Simulation summary

Compound  Symmetry  System  Functional  Remark  Result  expt.
ScSbV2O8  P2  -  PBEsol  -  ΔEf -2.4 eV/atom  -
ordered CaAl0.5In1.5O4  Pm  -  PBEsol  -  volume 13 Å^3/atom  -
TaYC2  R-3m  -  PBEsol  -  ΔEf -0.6 eV/atom  -
Cu3Ni2  C2/m  -  SevenNet-l3i5 (machine-learned potential)  -  ΔEf 0.0 eV/atom  -
Ir3Pt3GeSi2  P-62m  -  PET-OMAD-S (machine-learned potential)  -  volume 14 Å^3/atom  -
Rh3IrYCa  R3m  +2.4% [0001]/[1-100] shear strain  r2SCAN  -  electronic DOS in a window of about ±0.2 eV centered on the Fermi energy 0.786 states/eV per atom; E(ε) − E(0) 1.795 meV atom⁻¹; shear stress 1.321 GPa  -
SnIrBaO6  P312  -  PBEsol  not the ground state  ΔEf -1.6 eV/atom  -
AlNbTi  P6_3/mmc  +3.6% [11-20]/[1-100] shear strain  r2SCAN  -  mean nearest-neighbour (NN) spacing 2.668 Å; minimum first-shell coordination distance d_min of Al 2.641 Å; longest Al–X distance (X = first-shell neighbor) 3.031 Å  -
ZnHf  Pm-3m  -  HSE06  -  theoretical band gap Eg 0.0 eV  -
ZrSiC2  P63mc  -0.75% biaxial strain in the (0001) plane  M11  -  theoretical lowest direct bandgap 5.899 eV  -
FeTi2B6  R-3m  -  HSE06  -  magnetic moment 0.5 μB/atom  -
Cu3SbTe4  I-42m  -  PET-OMAD-S (machine-learned potential)  -  volume 27 Å^3/atom  -
ZnAg2Sc3  P4/mmm  -  LDA  -  volume 18 Å^3/atom  -
Sc2InYTe2  P4mm  (001) biaxial strain, ε∥ = +1.6%, ε⊥ = 0  r2SCAN  -  mean nearest-neighbour (NN) spacing 3.060 Å; minimum first-shell coordination distance d_min of In 3.273 Å; longest In–X distance (X = first-shell neighbor) 4.034 Å  -
In3B2NAs4  R3m  -  r2SCAN  -  lowest optical phonon frequency at Γ (imaginary shown as negative) 34.15 cm-1  -
SnHfS4  C2/m  -  rVV10  -  lowest optical phonon frequency at Γ (imaginary shown as negative) 35.41 cm-1  -
Cu2MgGeSe4  I-42m  -  PET-OMat-S (machine-learned potential)  -  elastic constant C44 31.95 GPa; isotropic Poisson ratio (VRH) 0.317; longitudinal wave velocity of the polycrystalline aggregate 4.249 km/s; aggregate shear-wave velocity VS 2.199 km/s; elastic Debye temperature θD 256.7 K  -
BaSrCa2O2Te2  P3m1  +1.2% biaxial strain in the (0001) plane  PBEsol  without LO-TO splitting  highest optical phonon frequency at Γ 544 cm-1  -
PbGe2Si2  R3m  -  PET-OMAD-S (machine-learned potential)  -  G_Hill 28.06 GPa; Young's modulus (Voigt–Reuss–Hill average) 72.66 GPa; elastic constant C11 99.86 GPa; elastic constant C12 38.25 GPa; elastic constant C13 35.83 GPa; elastic constant C33 112.4 GPa  -
Ti3Hf2N4  P-3m1  -  SevenNet-0 (machine-learned potential)  -  ΔEf -1.6 eV/atom  -
Al3NP2  P3m1  -  PBEsol  -  elastic constant C44 42.28 GPa; isotropic Poisson ratio (VRH) 0.299; Vickers hardness HV from an empirical formula 7.172 GPa; longitudinal wave velocity of the polycrystalline aggregate 8.013 km/s; aggregate shear-wave velocity VS 4.289 km/s; elastic Debye temperature θD 556.6 K  -
ordered AlAs0.5Sb0.5  R3m  +3% strain applied along the [0001] axis  r2SCAN  -  E(ε) − E(0) 8.447 meV atom⁻¹; longitudinal stress in uniaxial tension (+) or compression (−) 3.450 GPa  -
ordered RuGa0.5Al0.5  P4/mmm  -  PBEsol  -  volume 13 Å^3/atom  -
ordered Sr0.5Ca0.5Te  P4/mmm  -  PBEsol  -  lowest optical phonon frequency at Γ (imaginary shown as negative) 49.03 cm-1; average κL at 300 K 6.746 W/mK; lattice contribution to the thermal conductivity normal to the c axis at 300 K 6.838 W/mK; c-axis phonon thermal conductivity κph at T = 300 K 6.563 W/mK; mean phonon thermal conductivity κph at 300 K, excluding phonon-isotope scattering 6.887 W/mK  -
CuNiIrBa  R3m  +1.6% equibiaxial strain in (0001)  PET-OMat-S (machine-learned potential)  without LO-TO splitting  highest optical phonon frequency at Γ 211 cm-1  -
InGdPtGe2  I-4m2  -  r2SCAN  -  volume 20 Å^3/atom  -
B3PAsSb  Cm  +1.6% uniaxial strain along [100], other dimensions held  HLE17  -  theoretical band gap Eg 1.2 eV  -
ZrYF6  Fm-3m  -  PBEsol  without LO-TO splitting  highest optical phonon frequency at Γ 533 cm-1  -
InCsS2  R-3m  -  r2SCAN  -  mass density 4.777 g/cm3; mean nearest-neighbour (NN) spacing 2.875 Å; cell parameter a 3.959 Å; cell length c 23.96 Å; average nearest-neighbor distance at the 6-coordinate Cs site 3.454 Å  -
V3Si  P4/mmm  -  r2SCAN  -  volume 13 Å^3/atom  V3Si (Pm-3n): volume = 13.03 Å³/atom (diffraction)
GaInAs2  R-3m  -  PBEsol  -  theoretical band gap Eg 0.0 eV  Ga0.5In0.5As (alloy): band gap = 0.8 eV (polycrystal, 100 K, direct, n = 5e16 to 2.5e18 cm-3, photoconductivity)
CdZnTe2  P3m1  -  PET-OMAD-S+D3(BJ) (machine-learned potential)  -  ΔEf -0.3 eV/atom  -